DFT results

ordered Ga$_{0.5}$Sc$_{0.5}$N (space group P3m1, No. 156), in the GaAlN$_2$ lattice by HSE06 hybrid DFT => theoretical band gap 4.39 eV
D019 Ti3Sn (space group P63/mmc) by DFT (PBEsol) => density of states within about 0.2 eV of the Fermi level 1.022 states/eV per atom
MgMnSe$_2$ (space group P$\bar{4}$m2, No. 115), 0.5 GPa by DFT (PBE) => volume 25.5 Å³ per atom
MnSiN$_2$ (manganese silicon nitride) (space group Pna2$_1$, No. 33), +1% equibiaxial strain in (010), other strain components zero by DFT (PBEsol) => mean electron effective mass 3.42 electron masses
Te (space group P3121), at 4 GPa by PET-OMAD-S (machine-learned potential) (remark: doubtful) => volume 28.8 Å³ per atom [experiment: Te (P3121) at ambient pressure: volume = 33.94 Å³/atom (diffraction)]
NbMo3Si3Ge (space group Pm) by PET-OMat-S (machine-learned potential) => bulk modulus 183 GPa
ordered Ba$_{0.5}$Sr$_{0.5}$Zr$_{0.5}$Ti$_{0.5}$O$_3$ (space group Pmm2, No. 25) by MACE-MPA-0 (machine-learned potential) => volume 14.1 Å³ per atom
NaF2, sheet by r2SCAN meta-GGA => density of states within about 0.4 eV of the Fermi level 0.207 states/eV per atom
CdZnCl4, sheet by DFT (PBE) (remark: doubtful) => hole mass (harmonic mean over directions) 1.187 m_e
NbPF (space group P-6m2) by vdW-DF-C09 (remark: doubtful: it includes the strain energy of another functional's geometry) => formation energy -1.15 eV per atom
MoWO6 (space group P4/mmm), +0.5% biaxial strain in the (001) plane by HSE06@PBE => theoretical band gap 1.76 eV
rock salt indium monoarsenide (space group Fm$\bar{3}$m, No. 225) by PBE+rVV10L => elastic constant C44 15.07 GPa, Poisson's ratio (Hill average) 0.323, longitudinal speed of sound in a polycrystal 3.866 km/s, transverse speed of sound in a polycrystal 1.978 km/s, elastic Debye temperature 230.7 K [experiment: InAs (F-43m): Poisson's ratio = 0.282 (isotropic average of measured elastic constants), longitudinal speed of sound = 4.2 km/s, transverse speed of sound = 2.35 km/s; InAs (zinc blende, F-43m): Debye temperature = 247 K]